* GaLa₂Te in Cmcm, #63: r2SCAN+rVV10 maximum atomic magnetic moment μ_max 0.12 μ_B, μ_0M_s 0.00 T, Fermi-level spin polarization magnitude 0.00 %, lowest energy among non-FM spin configurations, referenced to FM -6 meV per magnetic atom
* FeCu₂O₄ in Imma, #74: r2SCAN+U maximum atomic magnetic moment μ_max 3.98 μ_B, μ_0M_s 0.00 T, lowest energy among non-FM spin configurations, referenced to FM -35 meV per magnetic atom
* pyrophanite (manganese metatitanate) in R-3, #148: r2SCAN maximum atomic magnetic moment μ_max 4.05 μ_B, μ_0M_s 0.00 T, lowest energy among non-FM spin configurations, referenced to FM -46 meV per magnetic atom [observed: ordered moment = 4.55 μB (trigonal, for Mn, 4.2 K)]
* Sc5Tl2Bi2 in Cmce: r2SCAN+rVV10 (remark: the magnetic order is undecided) maximum atomic magnetic moment μ_max 0.17 μ_B, μ_0M_s 0.05 T, Fermi-level spin polarization magnitude 74 %
* IrMn₃Zr₂ in P6₃/mmc, #194: r2SCAN maximum atomic magnetic moment μ_max 3.28 μ_B, μ_0M_s 0.00 T, Fermi-level spin polarization magnitude 0.00 %, lowest energy among non-FM spin configurations, referenced to FM -21 meV per magnetic atom
* YMn2Si2 in I4/mmm: r2SCAN maximum atomic magnetic moment μ_max 2.37 μ_B, μ_0M_s 0.00 T, Fermi-level spin polarization magnitude 0.00 %, lowest energy among non-FM spin configurations, referenced to FM -28 meV per magnetic atom [observed: ordered moment = 2.4 μB (for Mn, 80 K, neutron powder diffraction)]
* Co₂Nb₃Si in Fd-3m, #227: r2SCAN maximum atomic magnetic moment μ_max 1.22 μ_B, μ_0M_s 0.32 T, Fermi-level spin polarization magnitude 22 %, lowest energy among non-FM spin configurations, referenced to FM 10 meV per magnetic atom
* V₄Mn₃GdO₁₂ in Im-3, #204: r2SCAN+U maximum atomic magnetic moment μ_max 6.97 μ_B, μ_0M_s 1.52 T, lowest energy among non-FM spin configurations, referenced to FM 1 meV per magnetic atom
* GaGd₃S₆ in Cmc2₁, #36: r2SCAN (remark: the magnetic order is undecided) maximum atomic magnetic moment μ_max 6.97 μ_B, μ_0M_s 0.00 T, lowest energy among non-FM spin configurations, referenced to FM -1 meV per magnetic atom
* Sr₂CoB₂O₆ in C2/m, #12: r2SCAN maximum atomic magnetic moment μ_max 2.58 μ_B, μ_0M_s 0.00 T, lowest energy among non-FM spin configurations, referenced to FM -8.6 meV per magnetic atom
* double perovskite IrMgLa₂O₆: r2SCAN maximum atomic magnetic moment μ_max 0.45 μ_B, μ_0M_s 0.00 T, lowest energy among non-FM spin configurations, referenced to FM -4 meV per magnetic atom [observed: ordered moment = 0.6 μB (for Ir, new refinement of earlier neutron powder data)]
* Tb3Co2Zn3 in Cmcm: r2SCAN (remark: 4f moments left out) maximum atomic magnetic moment μ_max 1.31 μ_B, μ_0M_s 0.00 T, Fermi-level spin polarization magnitude 0.00 %, lowest energy among non-FM spin configurations, referenced to FM -19 meV per magnetic atom
* Hf₂Fe₂Ca₃SiO₁₂ in I4₁/acd, #142: r2SCAN+U maximum atomic magnetic moment μ_max 3.78 μ_B, μ_0M_s 0.00 T, lowest energy among non-FM spin configurations, referenced to FM -14 meV per magnetic atom
* Gd₃Si₂O₈Br in Ima2, #46: r2SCAN maximum atomic magnetic moment μ_max 6.88 μ_B, μ_0M_s 0.00 T, lowest energy among non-FM spin configurations, referenced to FM -2 meV per magnetic atom
* Mn₂OF₃ in Imma, #74: r2SCAN+U maximum atomic magnetic moment μ_max 4.06 μ_B, μ_0M_s 1.46 T, lowest energy among non-FM spin configurations, referenced to FM 4 meV per magnetic atom
* La3WO7 in Cmcm: HSE06 maximum atomic magnetic moment μ_max 0.46 μ_B, μ_0M_s 0.07 T